- MnRhTe (110) surface in F-43m, 8.6 Å thick film: PET-OMat-S (machine-learned potential) surface energy σ 0.8 J/m^2
- Ti5VIr6 in Immm: DFT (r2SCAN) volume 15 Å3/atom
- V3S4 in P6_3/m: DFT (PBEsol) volume 16 Å3/atom [experiment: volume = 16.91 Å³/atom (170 K, diffraction)]
- B2 VRu (110) surface in Pm-3m, 8.4 Å thick film: r2SCAN+SOC surface energy σ 2.4 J/m^2
- In5GaP2Sb4 in Cm: PET-MAD-S 1.6 (machine-learned potential) ΔHf -0.2 eV/atom
- ScPd2AgGa2 in P-3m1, neutral Pd vacancy, 36-atom cell: mBEEF DOS near EF (about ±0.4 eV) 0.431 states/eV per atom
- MgPb2SnSe4 (010) surface in C2/m, 10.4 Å thick film: r2SCAN+rVV10 CBM depth below vacuum 4.1 eV
- cubic perovskite SrFeO3 in Pm-3m, point defect In(Fe), substituted fraction x = 1/7: hybrid DFT (HSE06) DOS near EF (about ±0.4 eV) 0.070 states/eV per atom, spin polarization around the Fermi energy 72.98 %, total spin magnetic moment of the cell 23 Bohr magnetons, highest spin moment of any atom 3.407 Bohr magnetons
- Ba3In2As4 in C2/m, Cd substituting for In, 1 in 6: hybrid DFT (HSE06) theoretical largest eigenvalue gap in the neighborhood of the Fermi level 0.610 eV, theoretical energy gap between occupied and unoccupied states 0.000 eV
- FeZn2Al6 in P31m, Mg substituting for Zn, 1 in 12: r2SCAN+SOC DOS near EF (about ±0.4 eV) 0.392 states/eV per atom
- Bi2In3SbTe9, two-dimensional crystal: TASK (remark: doubtful) ionization potential (IP) 5.4 eV
- YTa2Ni9 in R-3m, neutral point defect V(Ta), 36-atom supercell, referenced to the pure elements: optB86b-vdW (remark: doubtful: it includes the strain energy of another functional's geometry) ΔEf 2.5 eV
- Ba3UAgS6 in R-3c, point defect Zn(Ag), substituted fraction x = 1/4: DFT (r2SCAN) (remark: doubtful) theoretical largest eigenvalue gap in the neighborhood of the Fermi level 1.202 eV
- Y2Rh2Zn (010) surface in Immm, 11.6 Å thick film: DFT (LDA) (remark: doubtful: it includes the strain energy of another functional's geometry) surface energy σ 1.9 J/m^2
- Sr2PdAuIn4 in Amm2, point defect Ni(Pd), substituted fraction x = 1/4: hybrid DFT (HSE06) DOS near EF (about ±0.4 eV) 0.347 states/eV per atom
- HgC4N2H4Br2 in C2/m, neutral point defect V(N), supercell size: 26 atoms: mTASK total spin magnetic moment of the cell 1 Bohr magnetons, highest spin moment of any atom 0.298 Bohr magnetons
- VSnS4 (110) surface in Imma, 4.9 Å thick film: HSEsol total magnetic moment per atom 0.2 μB/atom
- Zr2TaTe6 in C2/m, two-dimensional crystal, 2 ML: DFT (LDA) DOS near EF (about ±0.2 eV) 0.482 states/eV per atom
- BaMgO2 (010) surface in Pnma, 8.7 Å thick film: hybrid DFT (HSE06) theoretical Eg^dir 3.250 eV
- CuGaTe2 in Fdd2: DFT (r2SCAN) harmonic average of the effective mass of holes over crystal directions 0.169 m₀ [experiment: CuGaTe2 (I-42d): hole mass = 0.65 m_e (powder, doped, 300 K, density-of-states mass from measured Seebeck and Hall data)]
- Zr6AlO in R-3: SevenNet-0 (machine-learned potential) ΔHf -0.7 eV/atom
- Mg4YPt2 (001) surface in P4_2/mnm, 11.1 Å thick film: hybrid DFT (HSE06) E_vac − EF 3.8 eV
- ZrCo2Ni4 (101) surface in I4/mmm, 11.0 Å thick film: DFT (r2SCAN) DOS near EF (about ±0.2 eV) 0.902 states/eV per atom, spin polarization around the Fermi energy -54.47 %, highest spin moment of any atom 1.949 Bohr magnetons
- Ti2RhSi2 in P4/mbm, point defect Ga(Si), substituted fraction x = 1/12: r2SCAN+SOC DOS near EF (about ±0.4 eV) 0.515 states/eV per atom
- V3Pd2 in I4/mmm, point defect W(V) (13-fold site), substituted fraction x = 1/15: r2SCAN+SOC DOS near EF (about ±0.4 eV) 0.841 states/eV per atom
- Zr4Ag in I4/mmm, neutral C interstitial, 25-atom cell: DFT (r2SCAN) maximum atomic displacement in the host lattice 0.083 Å
- LaCoGe3 in I4mm, (100) surface, 4.3 Å film: r2SCAN+rVV10 E_vac − EF 4.2 eV
- V10CuAu in C2/m: DFT (PBEsol) (remark: doubtful: it relaxed to a cell whose proportions differ from the given one's by over 8%) DOS near EF (about ±0.4 eV) 1.075 states/eV per atom, Hill-averaged shear modulus GH 73.22 GPa, VRH Young's modulus 195.6 GPa, Γ-point frequency of the computational cell's topmost phonon branch 304.4 cm^-1, alloy formation enthalpy from the Cmmm parent compounds V5Au and V5Cu -1.172 meV per atom, Poisson's ratio (Voigt–Reuss–Hill average) 0.335
- Ba2Sr3Pd (100) surface in Immm, 11.0 Å thick film: DFT (r2SCAN) average nearest-neighbor distance 3.457 Å, film thickness measured between the outermost atomic centers 9.290 Å, minimum nearest-neighbour distance 2.958 Å
- In2GeSTe2 (11-20) surface in P3m1, 8.3 Å thick film: DFT (PBEsol) E_vac − EF 4.7 eV
- LaIrAl6 in P4/mmm, Zr substituting for La, 1 in 4: hybrid DFT (HSE06) ΔE_sub 1.8 eV
- EuCdSn in P6_3mc, point defect Ga(Sn), substituted fraction x = 1/12: DFT (PBEsol) spin polarization around the Fermi energy 94.98 %, total spin magnetic moment of the cell 83.48 Bohr magnetons, highest spin moment of any atom 6.847 Bohr magnetons